DFT results

Q: What does r2SCAN+rVV10 give for BaLu2Se4 in Pnma?
A: The volume is 27.4 Å³ per atom.
Measurements on BaLu2Se4 (Pnma) find a volume of 27.54 Å³/atom (293 K, diffraction).